Al3GaO6 (space group Cm), +4.5% (010) biaxial strain, out-of-plane dimension fixed / r²SCAN (remark: without LO-TO splitting) / highest optical phonon frequency at Γ: 744 1/cm
alpha-Ga, uniaxially strained by +2% along [010], zero transverse strain / GGA-PBEsol (remark: without LO-TO splitting) / highest optical phonon frequency at Γ: 232 1/cm [experiment: unstrained Ga (Cmce): highest zone-centre phonon = 246 cm⁻¹ (Raman scattering)]
rock-salt NaBr / GGA-PBEsol (remark: without LO-TO splitting) / highest optical phonon frequency at Γ: 137 1/cm [experiment: NaBr (Fm-3m): highest zone-centre phonon = 135 cm⁻¹ (film, far-infrared transmission)]
In2S3 (space group R-3m), +1.5% (0001) biaxial strain, out-of-plane dimension fixed / r2SCAN+rVV10 (remark: without LO-TO splitting) / highest optical phonon frequency at Γ: 286 1/cm [experiment: unstrained In2S3 (tetragonal defect spinel, I41/amd): highest zone-centre phonon = 367 cm⁻¹ (Raman scattering)]
Al5NP3As (space group Imm2) / PET-OMat-S (machine-learned potential) (remark: without LO-TO splitting) / highest optical phonon frequency at Γ: 510 1/cm
Zn4GaAl7 (space group R3m) / MACE-MPA-0 (machine-learned potential) (remark: without LO-TO splitting) / highest optical phonon frequency at Γ: 251 1/cm
cubic Na3SbSe4 (space group I-43m) / PET-OMAD-S (machine-learned potential) (remark: without LO-TO splitting) / highest optical phonon frequency at Γ: 244 1/cm
Y2MnIrPb2 (space group P-4m2) / PET-OMat-S (machine-learned potential) (remark: without LO-TO splitting) / highest optical phonon frequency at Γ: 202 1/cm
wurtzite InAs (space group P63mc) / r²SCAN (remark: without LO-TO splitting) / highest optical phonon frequency at Γ: 212 1/cm [experiment: InAs (P63mc): highest zone-centre phonon = 217.2 cm⁻¹ (nanostructure, 78 K, Raman scattering)]
La2CoGeO6 (space group P4/mmm) / MACE-MPA-0 (machine-learned potential) (remark: without LO-TO splitting) / highest optical phonon frequency at Γ: 655 1/cm
Cd6S3SeTe2 (space group P3m1) / PET-OMat-S (machine-learned potential) (remark: without LO-TO splitting) / highest optical phonon frequency at Γ: 270 1/cm
AuZn3 (space group Pm-3m) / PET-OMAD-S (machine-learned potential) (remark: without LO-TO splitting) / highest optical phonon frequency at Γ: 185 1/cm
Ge2Si (space group C2/m), under 4 GPa / GFN1-xTB (tight binding) (remark: without LO-TO splitting) / highest optical phonon frequency at Γ: 424 1/cm
CdTe, -1.2% (001) biaxial strain / PET-OMAD-S (machine-learned potential) (remark: without LO-TO splitting) / highest optical phonon frequency at Γ: 147 1/cm [experiment: unstrained CdTe (F-43m): highest zone-centre phonon = 141 cm⁻¹ (Raman scattering)]
BeCdNCl (space group P3m1) / WC (remark: doubtful; without LO-TO splitting) / highest optical phonon frequency at Γ: 1151 1/cm
CuCoAl2 (space group Fm-3m) / PET-OMat-S (machine-learned potential) (remark: without LO-TO splitting) / highest optical phonon frequency at Γ: 312 1/cm